DFT results

orthorhombic Ti<sub>5</sub>Ta<sub>2</sub>Pd (Fmm2) by DFT-r2SCAN -> lattice constant a 6.446 angstrom, b-axis length 9.062 angstrom, cell parameter along the c axis 9.198 angstrom
ZnBi2F12, O substituting for F (site 2 of 6) in a sheet, 8.33% O by DFT-HSE06 (remark: doubtful: two programs disagree under PBEsol) -> lattice constant a 5.314 angstrom, b-axis length 5.576 angstrom, vertical distance between the top and bottom atoms 7.591 angstrom, change in the in-plane area per atom 0.198 %
cubic ZrCo<sub>4</sub>Au (F-43m), Pt incorporated on the Co sublattice, site fraction 1/16 by DFT-r2SCAN -> lattice constant a 6.905 angstrom, ⟨d<sub>NN</sub>⟩ (dopant site, 6-fold coordination) 2.548 angstrom, per-atom volume change ΔV/V<sub>0</sub> 1.967 %
β-aluminum titanate by DFT-HSE06 -> lattice constant a 3.586 angstrom, b-axis length 9.334 angstrom, cell parameter along the c axis 9.655 angstrom; vs experiment: a = 3.593, b = 9.431, c = 9.637 Å (orthorhombic pseudobrookite type, powder, 300 K, Cmcm setting, time-of-flight neutron diffraction, on the paper's own axes)